Br7 Nb3 S1 in P3m1 was studied in r2SCAN+rVV10, where its V/N equals 25.2 Å³ per atom. Within r2SCAN+rVV10, Ag1 Bi1 Te2 in P2_12_12_1 is found to have a V/N of 31.0 Å³ per atom. In experiments on Ag1 Bi1 Te2 (P-3m1), the volume is 29.89 Å³/atom (diffraction). Within r2SCAN meta-GGA, O12 Y4 Zr3 in R3 is found to have a V/N of 13.1 Å³ per atom. Within r2SCAN+U+rVV10, Br6 Mn1 Zr1 in R3 is found to have a V/N of 30.0 Å³ per atom. CoBO3 in R-3c was studied in DFT (PBE), where its V/N equals 8.0 Å³ per atom. As1 La2 Li1 S3 Sr1 in Pmn2_1 was studied in r2SCAN meta-GGA, where its V/N equals 26.8 Å³ per atom. Ag1 C4 Na1 Sr1 in I4mm was studied in r2SCAN meta-GGA, where its V/N equals 20.2 Å³ per atom. Within r2SCAN meta-GGA, Fe2UO6 in C2/m is found to have a V/N of 11.7 Å³ per atom. Within r2SCAN meta-GGA, Ir1 Re1 Ti2 in Fm-3m is found to have a V/N of 14.8 Å³ per atom. Within r2SCAN meta-GGA, Ag1 Au1 La1 in Pnma (NM calculation) is found to have a V/N of 24.2 Å³ per atom. hexagonal FeInO3 in P63/mmc was studied in r2SCAN+U, where its V/N equals 11.8 Å³ per atom. When FeInO3 (P63/mmc) is measured, the volume is 11.67 Å³/atom (296 K, diffraction). Within r2SCAN meta-GGA, Mo1 S9 Sc5 in R3 is found to have a V/N of 20.6 Å³ per atom. Be3 Co1 Mn2 in P6_3/mmc was studied in r2SCAN meta-GGA, where its V/N equals 9.9 Å³ per atom. Within r2SCAN meta-GGA, Au1 Cu1 Rb2 Se2 in P2/m is found to have a V/N of 31.0 Å³ per atom. Within DFT (PBE), Cs1 F1 Fe2 O3 in P6_322 is found to have a V/N of 19.8 Å³ per atom. Be2 H7 La1 in R-3 was studied in r2SCAN meta-GGA, where its V/N equals 9.1 Å³ per atom. Within r2SCAN meta-GGA, Mn1 P1 Sc1 in P-62m is found to have a V/N of 15.4 Å³ per atom. Within DFT (PBE), Mo1 N1 Ta2 in P6_3/mmc is found to have a V/N of 14.4 Å³ per atom. Within HSEsol, Cl4 Li2 Mg1 in I-42m is found to have a V/N of 23.6 Å³ per atom. Within r2SCAN meta-GGA, LiScZr2O6 in Pmn21 is found to have a V/N of 12.1 Å³ per atom. Be1 Sc1 Si1 in P6_3/mmc was studied in r2SCAN meta-GGA, where its V/N equals 15.1 Å³ per atom. MnFe4Al2Si in P4/mmm was studied in DFT (PBEsol), where its V/N equals 10.8 Å³ per atom. K1 O3 V1 in Cmcm was studied in r2SCAN+U, where its V/N equals 17.6 Å³ per atom. In the lab, K1 O3 V1 (Pbcm) shows a volume of 15.87 Å³/atom (diffraction). Cs5 Cu1 Ni2 O8 in Immm was studied in r2SCAN+U, where its V/N equals 23.3 Å³ per atom. Within r2SCAN meta-GGA, Pd2 Sc1 in I4/mmm is found to have a V/N of 16.7 Å³ per atom. Within DFT (PBE), La2Cu2In in P4/mbm is found to have a V/N of 24.6 Å³ per atom. As measured, it has a volume of 24.39 Å³/atom (diffraction). Within r2SCAN meta-GGA, orthorhombic CaVO3 in Pnma is found to have a V/N of 10.7 Å³ per atom. Mn1 O1 in I-4m2 was studied in r2SCAN+U, where its V/N equals 13.2 Å³ per atom. In experiments on Mn1 O1 (Fm-3m), the volume is 10.97 Å³/atom (diffraction). Within r2SCAN meta-GGA, Fe1 O3 Sr1 in R-3m is found to have a V/N of 11.7 Å³ per atom. AgI2 in P-6m2 was studied in DFT (PBE), where its V/N equals 37.0 Å³ per atom. Within r2SCAN+U, Li2 O5 Si1 Ti1 in P-1 (NM calculation) is found to have a V/N of 10.6 Å³ per atom. Cs1 Fe1 O2 in Ima2 was studied in r2SCAN+U, where its V/N equals 18.8 Å³ per atom.